{"compound": "lutetium copper zinc arsenide (LuCuZnAs2)", "space_group": "No. 156", "system": "temperature: 900, bands: hse06, carriers: holes, doping: 19", "method": "perturbation theory (r²SCAN)", "high-frequency dielectric constant used as input to AMSET": 16.4}
{"compound": "TiBeB", "space_group": "Imma", "method": "r2SCAN meta-GGA", "bulk modulus K [GPa]": 180}
{"compound": "TaTi3Hf3CoO16", "space_group": "No. 1", "method": "r²SCAN+rVV10", "bulk modulus K [GPa]": 207}
{"compound": "tantalum iron germanide (TaFe6Ge6)", "space_group": "No. 191", "system": "double counting: fixed, bands: r2scan, kelvin: 600", "method": "r²SCAN+DMFT at 600 K with a fixed double counting", "relative change in resistivity for a tenfold reduction in the assumed scattering rate [%]": 11, "electronic thermal conductivity κe in the paramagnetic state at 600 K from DMFT [W m⁻¹ K⁻¹]": 11.0}
{"compound": "ordered Mg0.5Cd0.5Cl2", "space_group": "No. 10", "system": "temperature: 300", "method": "HSE06+D3", "BTE-predicted c-direction phonon thermal conductivity κph at 300 K in HSE06 [W m⁻¹ K⁻¹]": 1.30}
{"compound": "gold gallium telluride (AuGaTe2)", "space_group": "No. 72", "system": "temperature: 600, bands: hse06, carriers: electrons, doping: 19", "method": "strained cells' stresses (r²SCAN)", "input longitudinal modulus for the AMSET calculation [GPa]": 35}
{"compound": "ordered RbBr0.5Cl2.5(01-12) slab", "space_group": "No. 166", "method": "r²SCAN+rVV10", "γ_surf [J/m²]": 0.31}
{"compound": "Ag2MoO4 (silver(I) molybdate)", "space_group": "No. 227", "system": "temperature: 300", "method": "Boltzmann equation in r²SCAN+U", "average frequency-normalised phonon broadening at 300 K from r2SCAN+U Boltzmann transport calculations [%]": 15.63}
{"compound": "Ba6SrBi3F8", "space_group": "P4/mmm", "system": "wavelength: 633, thickness: 10", "method": "PBEsol, for the best-conducting or the mean polarisation", "lowest plasmon excitation energy (polarization-averaged or polarized along the best-conducting direction) [eV]": 1.97, "photon energy at which the interband ε2 reaches 1 for the best-conducting or the mean polarization [eV]": 3.09}
{"compound": "NiSn(BO3)2", "space_group": "R-3", "method": "r²SCAN+U", "theoretical E_gap [eV]": 3.97}
{"compound": "silver platinum gold oxide (AgPtAuO4)", "space_group": "No. 10", "method": "r2SCAN meta-GGA", "net magnetization [Bohr magnetons per atom]": 0.00}
{"compound": "MoSiP2S", "space_group": "No. 156", "method": "r²SCAN+rVV10", "formation energy from the elements [eV atom⁻¹]": -0.51}
{"compound": "AlNaSi7P2", "space_group": "No. 11", "method": "HSE06 hybrid DFT", "formation energy from the elements [eV atom⁻¹]": -0.21}
{"compound": "intermetallic In4Bi3", "space_group": "No. 220", "method": "r²SCAN+rVV10", "ρ0λ [10⁻¹⁶ Ω m²]": 17.8, "ρλ figure of merit along the optimum axis [10⁻¹⁶ Ω m²]": 17.8, "ρλ figure of merit along the least favorable axis [10⁻¹⁶ Ω m²]": 17.8, "current spin polarization (I_maj − I_min)/(I_maj + I_min) [%]": 0.00}
{"compound": "body-centered tetragonal boron nitride", "expt.": "BN (F-43m): volume = 5.91 Å³/atom (diffraction)", "method": "r2SCAN meta-GGA", "mean atomic volume [A^3/atom]": 6.2}
{"compound": "zinc tin phosphide (Zn6Sn3P8)", "space_group": "No. 115", "method": "r2SCAN meta-GGA", "bulk modulus K [GPa]": 75}
{"compound": "MgIn2SnN4", "space_group": "Pmn21", "system": "(110) surface", "method": "r²SCAN+rVV10", "VBM depth below vacuum [eV]": 5.23}
{"compound": "copper magnesium hafnium oxide (Cu2MgHfO4)", "space_group": "No. 58", "system": "temperature: 300, mass of: Hf, mass: 24.3", "method": "Boltzmann equation in r²SCAN+U, with Hf's mass set to 24.3", "orientation-averaged phonon thermal conductivity at 300 K from the Boltzmann transport equation using r²SCAN+U and a modified mass for one element [W m⁻¹ K⁻¹]": 12.27, "lattice thermal conductivity along the most conductive direction at 300 K from the Boltzmann transport equation (r2SCAN+U, atomic mass of one element changed) [W m⁻¹ K⁻¹]": 16.01, "smallest principal value of the lattice thermal conductivity tensor at 300 K from the Boltzmann transport equation with r²SCAN+U and a modified mass for one element [W m⁻¹ K⁻¹]": 10.04, "κL,max/κL,min at 300 K with the mass of one element modified (r²SCAN+U, BTE)": 1.59, "average κL without isotope scattering at 300 K (r2SCAN+U BTE, one element's mass changed) [W m⁻¹ K⁻¹]": 12.49, "mean relative phonon linewidth at 300 K (BTE, r2SCAN+U, one element's mass changed) [%]": 1.92}
{"compound": "lanthanum silver indium selenide (La3AgIn2Se8)", "space_group": "No. 26", "method": "r2SCAN meta-GGA", "net magnetization [Bohr magnetons per atom]": 0.00}
{"compound": "rubidium platinum sulfide (Rb4Pt3S5)", "space_group": "No. 193", "method": "r2SCAN meta-GGA", "mass density [g/cm³]": 5.56, "energy relative to competing phases [meV atom⁻¹]": 36}
{"compound": "WO3", "space_group": "Pm-3m", "expt.": "formation enthalpy = -843 kJ/mol (ReO3 type)", "method": "r²SCAN+U", "formation energy from the elements [eV atom⁻¹]": -2.16}
{"compound": "magnesium beryllium oxide (MgBe2O3)", "space_group": "No. 44", "method": "HSEsol", "formation energy from the elements [eV atom⁻¹]": -2.79}
{"compound": "cesium hafnium oxide (Cs2Hf7O15)", "space_group": "No. 12", "method": "r2SCAN meta-GGA", "shear modulus of elasticity [GPa]": 45, "Young's modulus E [GPa]": 120}
{"compound": "Ti3GaO", "space_group": "Cmcm", "method": "r2SCAN meta-GGA", "bulk modulus K [GPa]": 166}